A neutral C-on-Si antisite in wurtzite silicon carbide (biaxially strained by -0.75% in the (0001) plane, supercell of 36 atoms, carbon-rich) was studied in DFT-PBEsol, where its defect formation energy equals 2.82 eV.

Ge₂SSe (space group P2₁/m) was studied in DFT (LDA) (remark: doubtful: it includes the strain energy of another functional's geometry), where its energy of formation equals -0.28 eV/atom.

A (110) film of CoAl (cobalt aluminide) (~10 Å thick, outermost Al replaced by Ga) was studied in DFT-PBEsol, where its calculated band gap equals 0.00 eV.

A (110)-oriented surface of PdPtFe₂ (space group Pmmm) (film thickness 8.7 Å) was studied in PW91, where its density of states within about 0.2 eV of the Fermi level equals 0.895 states/eV per atom, its spin polarisation near the Fermi level equals -61.52 % and its largest spin moment on one atom equals 3.042 μB.

Within DFT-PBEsol, a (110)-oriented surface of tetrataenite (FeNi) (film thickness 10.5 Å) is found to have a surface energy of 2.79 J/m2.

Within revPBE, IrRhO₄ (space group Cmmm) (remark: doubtful: it includes the strain energy of another functional's geometry) is found to have an energy of formation of -0.66 eV/atom.

Within r2SCAN+rVV10, the (010) surface of Ni5CuAl6 (space group Cmmm) (12.2 Å film) (remark: doubtful: it includes the strain energy of another functional's geometry) is found to have a surface energy of 2.01 J/m2.

When BN (cubic, F-43m) is measured, the electron affinity is -0.3 eV. A sheet of BN (boron nitride) (space group P-6m2) (1 ML) was studied in DFT (LDA), where its electron affinity equals 1.48 eV.

beta-quartz GeO2 (space group P6222) was studied in DFT-r2SCAN (remark: doubtful), where its hole mass (harmonic mean over directions) equals 3.520 m_e.

Within DFT-HSE06, a (10-10)-oriented surface of ZnMg₂O₃ (space group P-3m1) (film thickness 10.4 Å) is found to have an ionization energy of 4.90 eV.

Within DFT-PBE, a (010)-oriented surface of WZrN₂O₂ (space group Pc) (film thickness 15.3 Å) is found to have a mean distance to the nearest neighbour of 1.937 Å, a distance between the film's outermost nuclei of 15.07 Å and a shortest distance between two atoms of 1.773 Å.

Within DFT-PBEsol, Sb incorporated on the Pb sublattice in Pb₂PtLi₆ (space group P-62m) (substitution level 1/6) is found to have a lattice constant a of 7.774 Å, a lattice constant c of 3.125 Å and a change in volume per atom of -0.155 %.

Within DFT-r2SCAN, Zn₄HgMgO₆ (space group Cm) (remark: doubtful: it includes the strain energy of another functional's geometry) is found to have an energy of formation of -1.59 eV/atom.

Pt incorporated on the Pd sublattice (next to 3 Li, 1 Na and 8 Pd) in Pd₆LiNa (space group C2/m) (+2% equibiaxial strain parallel to (001), a {101} plane of the underlying tetragonal lattice, Pt doping level 16.7%) was studied in rSCAN, where its density of states within about 0.4 eV of the Fermi level equals 0.922 states/eV per atom.

Within rSCAN, Cl incorporated on the N sublattice (next to 1 Hf, 2 Mo and 3 Ti) in MoTi₂Hf₃N₆ (space group Pm) (Cl doping level: 16.7%) is found to have a density of states within about 0.4 eV of the Fermi level of 0.328 states/eV per atom.

Within DFT (LDA), a sheet of WSSe (space group R3m) (thickness of 3 layers) is found to have a hole mass (harmonic mean over directions) of 0.827 m_e.

C incorporated on the P sublattice in MoP (molybdenum phosphide) (space group P6₃/mmc) (C doping level: 25%) was studied in LAK, where its density of states within about 0.4 eV of the Fermi level equals 0.406 states/eV per atom.

A neutral P vacancy (site 2 of 4) in Al3GaP4 (space group Cm) (32-atom cell, from the pure elements) was studied in DFT-PBEsol, where its defect formation energy equals 3.66 eV.

A neutral Al vacancy defect (next to 10 Al and 2 Ti) in TiAl₃ (titanium trialuminide) (space group Cmmm) (cell size N_atoms = 36) was studied in DFT-r2SCAN, where its mean outward shift of the defect site's first shell of neighbours equals -0.031 Å and its largest shift of a host atom equals 0.149 Å.

A sheet of Zr₂Hf₂P₄ICl₃ was studied in HSE06@PBE (remark: doubtful: the step to a band edge, which was taken from another method's bands, may not hold here), where its ionization energy equals 5.99 eV.

When AlN (hexagonal, P63mc) is measured, the formation enthalpy is -318 kJ/mol (298 K). Within RPBE, zincblende aluminum nitride is found to have an energy of formation of -1.37 eV/atom.

HfZrO₄ (space group P-4m2) was studied in PBE0, where its calculated widest gap near the Fermi level equals 6.728 eV and its calculated gap between filled and empty levels equals 6.728 eV.

A (10-10)-oriented surface of Ge₃Si (space group P6₃mc) (13.7-Å-thick slab passivated with hydrogen) was studied in TPSS, where its ionization energy equals 4.40 eV.

When GaAs0.4P0.6 (alloy, F-43m) is measured, the band gap is 2.1 eV (300 K). Within PBE0, Ga₅P₃As₂ (space group R3m) is found to have a calculated band gap of 2.39 eV.